Within r²SCAN, Zr2SbN2 (space group I4/mmm, tetragonal) (at 2 GPa) (remark: without LO-TO splitting) is found to have a highest zone-center phonon of 706 cm-1.
LiLaIn6 (space group P4/mmm, tetragonal) (+2% uniaxial strain along [110]) was studied in MACE-MPA-0 (machine-learned potential) (remark: without LO-TO splitting), where its highest zone-center phonon equals 217 cm-1.
Na4AgF3Br2 (space group Immm, orthorhombic) was studied in PBEsol (remark: without LO-TO splitting), where its highest zone-center phonon equals 289 cm-1.
In the lab, BaS (Fm-3m) shows a highest zone-centre phonon of 150 cm⁻¹ (infrared reflection TO mode). Within PBEsol, rock-salt BaS (space group Fm-3m) (remark: without LO-TO splitting) is found to have a highest zone-center phonon of 147 cm-1.
Sn2GeSe6 (space group P-31m, trigonal) (+1.2% biaxial strain in the (0001) plane) was studied in rev-vdW-DF2 (remark: without LO-TO splitting), where its highest zone-center phonon equals 239 cm-1.
In experiments on unstrained SnO2 (rutile, P42/mnm), the highest zone-centre phonon is 776 cm⁻¹ (B2g Raman). Within rigid-ion Morse (force field), rutile SnO2 (space group P42/mnm) (+2% biaxial strain in the (001) plane) (remark: without LO-TO splitting) is found to have a highest zone-center phonon of 812 cm-1.
Within PBE, ordered AlAs0.25Sb0.75 (space group P3m1, trigonal) (remark: without LO-TO splitting) is found to have a highest zone-center phonon of 342 cm-1.
TaSi3Ge4 (space group P-43m, cubic) was studied in SevenNet-0 (machine-learned potential) (remark: without LO-TO splitting), where its highest zone-center phonon equals 327 cm-1.
AlCl3 (space group C2/m, monoclinic) (-1.2% biaxial strain in the (001) plane) was studied in PBE+D3(BJ) (remark: without LO-TO splitting), where its highest zone-center phonon equals 450 cm-1.
ordered Cd0.5Zn0.5Te (space group R3m, rhombohedral) was studied in PBE (remark: without LO-TO splitting), where its highest zone-center phonon equals 164 cm-1.
SmMn2Si2 (space group I4/mmm, tetragonal) (-1% biaxial strain in the (001) plane) was studied in PBEsol (remark: without LO-TO splitting), where its highest zone-center phonon equals 393 cm-1.
Within MACE-MPA-0 (machine-learned potential), W4GeC3 (space group P-43m, cubic) (remark: without LO-TO splitting) is found to have a highest zone-center phonon of 523 cm-1.
InAlNSb (space group Pmm2, orthorhombic) was studied in PET-OMat-S (machine-learned potential) (remark: doubtful: it relaxed to a cell whose proportions differ from the given one's by over 8%; without LO-TO splitting), where its highest zone-center phonon equals 725 cm-1.
A 2D sheet of InAlO3 was studied in PET-OMat-S (machine-learned potential) (remark: without LO-TO splitting), where its highest zone-center phonon equals 668 cm-1.
Within PET-OMat-S (machine-learned potential), Fe2OS (space group R3m, rhombohedral) (remark: doubtful: it relaxed to a cell whose proportions differ from the given one's by over 8%; without LO-TO splitting) is found to have a highest zone-center phonon of 343 cm-1.
Within MACE-MPA-0 (machine-learned potential), La2AlNiO6 (space group P4/mmm) (remark: without LO-TO splitting) is found to have a highest zone-center phonon of 591 cm-1.
Mg2ZnO3 (space group C2/m, monoclinic) (-3% biaxial strain in the (001) plane, other dimensions held) was studied in PBEsol (remark: without LO-TO splitting), where its highest zone-center phonon equals 622 cm-1.
Within PET-OMat-S (machine-learned potential), YHg (space group Pm-3m) (remark: without LO-TO splitting) is found to have a highest zone-center phonon of 90 cm-1.
Within PBEsol, PdAl2 (space group Fm-3m, cubic) (remark: without LO-TO splitting) is found to have a highest zone-center phonon of 283 cm-1.
ordered MoS0.5Se1.5 (space group P-6m2, hexagonal) was studied in PBE+D3(BJ) (remark: without LO-TO splitting), where its highest zone-center phonon equals 433 cm-1.
Within MACE-MPA-0 (machine-learned potential), MoCo2 (space group Fd-3m, cubic) (remark: without LO-TO splitting) is found to have a highest zone-center phonon of 290 cm-1.
Within SevenNet-0 (machine-learned potential), In3ScO6 (space group R3, rhombohedral) (remark: without LO-TO splitting) is found to have a highest zone-center phonon of 567 cm-1.
Within PBEsol, Y2Sc3N5 (space group Immm, orthorhombic) (remark: without LO-TO splitting) is found to have a highest zone-center phonon of 622 cm-1.
La3YN (space group Pm-3m, cubic) was studied in PBEsol (remark: without LO-TO splitting), where its highest zone-center phonon equals 233 cm-1.
When LiCl0.8Br0.2 (alloy, Fm-3m) is measured, the highest zone-centre phonon is 189 cm⁻¹ (film, 295 K, far-infrared transmission minimum). ordered LiCl0.8Br0.2 (space group I4/mmm, tetragonal) was studied in PET-OMAD-S (machine-learned potential) (remark: without LO-TO splitting), where its highest zone-center phonon equals 374 cm-1.
MgCo3O4 (space group Amm2) was studied in MACE-MPA-0 (machine-learned potential) (remark: not the ground state; without LO-TO splitting), where its highest zone-center phonon equals 516 cm-1.
Within PET-OMAD-S (machine-learned potential), cubic perovskite SrWO3 (on the lattice of BaWO3) (remark: without LO-TO splitting) is found to have a highest zone-center phonon of 592 cm-1.
A 2D sheet of TiCl3 was studied in SevenNet-0+D3(BJ) (machine-learned potential) (remark: without LO-TO splitting), where its highest zone-center phonon equals 303 cm-1.
As measured, SiS2 (bulk chain structure of edge-sharing tetrahedra, Ibam) has a highest zone-centre phonon of 630 cm⁻¹ (Raman). Within PBE, tetragonal SiS2 (remark: without LO-TO splitting) is found to have a highest zone-center phonon of 532 cm-1.
In5GaSe5S (space group P3m1) was studied in SevenNet-l3i5+D3(BJ) (machine-learned potential) (remark: without LO-TO splitting), where its highest zone-center phonon equals 264 cm-1.
Within rigid-ion Morse (force field), Li6ZnO4 (space group P4_2/nmc, tetragonal) (+1.5% biaxial strain in the (001) plane) (remark: without LO-TO splitting) is found to have a highest zone-center phonon of 718 cm-1.
In the lab, MgS (Fm-3m) at ambient pressure shows a highest zone-centre phonon of 240 cm⁻¹ (infrared spectroscopy). Within PBEsol, rock-salt MgS (at 10 GPa) (remark: without LO-TO splitting) is found to have a highest zone-center phonon of 329 cm-1.